Calculated properties

CdZn4SeTe4 (R3m) by BLYP (remark: doubtful: it includes the strain energy of another functional's geometry) => formation energy from the elements -0.5 eV per atom
GaOsMoLi (F-43m, cubic) by mBEEF => calculated bandgap 0.0 eV
SrLaPSe (R3m) by PET-MAD-S 1.6 (machine-learned potential) => average volume per atom 29 Å³ per atom
In2K3I5 (I4/mmm, tetragonal) by PBEsol => Debye temperature from elastic wave velocities 121.1 K
Al2S2ClBr (Cm, monoclinic), +1.2% (010) biaxial strain by HSE06+D3 => frequency of the lowest Γ-point optical mode (negative values denote imaginary frequencies) 50.44 cm^-1
Al3Zr3Si2C4 (P-3m1, trigonal) by PET-OMat-S (machine-learned potential) => polycrystalline shear modulus in the Voigt-Reuss-Hill approximation 50.37 GPa, polycrystalline Young's modulus (Hill) 135.1 GPa, C11 279.2 GPa, C12 94.48 GPa, C13 73.33 GPa, C33 240.2 GPa
PdPtRu2 (P4/mmm, tetragonal) by SevenNet-0 (machine-learned potential) => formation energy from the elements 0.1 eV per atom
Zn2PdMo (P4/mmm, tetragonal) by r2SCAN => phonon-induced electrical resistivity parallel to the basal plane at 300 K 14.91 uOhm cm, c-axis electron-phonon resistivity at 300 K 15.94 uOhm cm, dimensionless electron–phonon coupling λel-ph 0.497
ZnO2 (Pa-3), +3% biaxial strain in the (001) plane by AM05 (remark: without LO-TO splitting) => highest Γ-point phonon frequency 855 cm^-1
RbLuTe2 (R-3m) by PBEsol => C13 19.29 GPa, C33 54.36 GPa, C44 20.99 GPa, Hill-averaged Poisson ratio 0.247, vL (polycrystal) 3.022 km/s, transverse wave speed cT in a polycrystalline solid 1.752 km/s
Na3TeF (Pm-3m, cubic) by GW (G0W0@LDA) => calculated direct band gap 4.097 eV
gallium monoxide (GaO) (Imm2, orthorhombic) by SG4 => average volume per atom 15 Å³ per atom
C5P4 (R3c) by rVV10 => calculated direct band gap 2.428 eV
Ga2Al2YN5 (R3m, rhombohedral) by SevenNet-l3i5 (machine-learned potential) (remark: without LO-TO splitting) => highest Γ-point phonon frequency 743 cm^-1
ordered AlP0.4As0.6 (I-4m2, tetragonal) by PBEsol => bulk elastic modulus 78 GPa
Ag2N2C2SO (Pm) by r2SCAN+D3(BJ) => calculated bandgap 2.3 eV
Sr2Ca (I4/mmm) by HISS => Fermi-surface average of vF 4.173 10⁵ m/s
Ta2HfSc3P6 (C2/m, monoclinic) by r2SCAN+rVV10+SOC => DOS near EF (about ±0.4 eV) 0.355 states/eV per atom
Pb2Ge2S3Se (R-3m, rhombohedral) by r2SCAN (remark: doubtful: the gap is so narrow that the bands may be inverted) => electron effective mass m* 0.12 m₀
CuRu (P4/mmm, tetragonal) by LDA => frequency of the lowest Γ-point optical mode (negative values denote imaginary frequencies) 165.9 cm^-1
Nb2ZrCN2 (Imm2, orthorhombic) by LDA => DOS near EF (about ±0.2 eV) 0.331 states/eV per atom
Th3P4-type zirconium(IV) nitride, +2% (001) biaxial strain by HSE06 => theoretical density 6.961 g/cm3, average nearest-neighbor distance ⟨dNN⟩ 2.187 angstrom, d_min(N–first shell) 2.181 angstrom, first-shell N bond distance (max.) 2.726 angstrom, relative change in the (001) interplanar spacing -1.152 % [experimental value: unstrained Zr3N4 (cubic (c-Zr3N4), I-43d): density 7.15 g/cm³]
WSrF6 (P312, trigonal) by PBEsol => formation energy from the elements -2.8 eV per atom
rock-salt quicklime, -1.6% [110] uniaxial strain by rev-vdW-DF2 => average volume per atom 14 Å³ per atom [experimental value: unstrained CaO (Fm-3m): volume 13.94 Å³/atom (298 K, diffraction)]
Sn2S3Se (Ima2) by r2SCAN => calculated bandgap 1.1 eV
Cd4SbAs3Br4 (Cm, monoclinic) by r2SCAN+D3(BJ) (remark: doubtful: it relaxed to a cell whose proportions differ from the given one's by over 8%) => formation energy from the elements -0.6 eV per atom
Cu2NiIn (P4/mmm) by HSE06 => Debye temperature from elastic wave velocities 313.7 K
SrAgSi3 (I4mm), -1.2% biaxial strain in the (110) plane by HSE06 => calculated bandgap 0.0 eV
GaMg2KO4 (I-42m, tetragonal) by HSE06 => calculated direct band gap 4.496 eV, harmonic mean of the directional hole effective masses 4.174 m₀
MgPtV6 (Pm-3, cubic) by MS-PBEl => average volume per atom 14 Å³ per atom
wurtzite zinc telluride, +3% (11-20) biaxial strain, out-of-plane dimension fixed by DD-RSH-CAM => calculated bandgap 2.1 eV [experimental value: ZnTe (P63mc): band gap 2.3 eV (nanostructure, micro-photoluminescence of single nanowires at room temperature)]
Zn4CsP3 (P4/mmm, tetragonal), -1.2% [001] uniaxial strain by PBEsol => average volume per atom 21 Å³ per atom [experimental value: unstrained Zn4CsP3 (P4/mmm): volume 21.56 Å³/atom (200 K, diffraction)]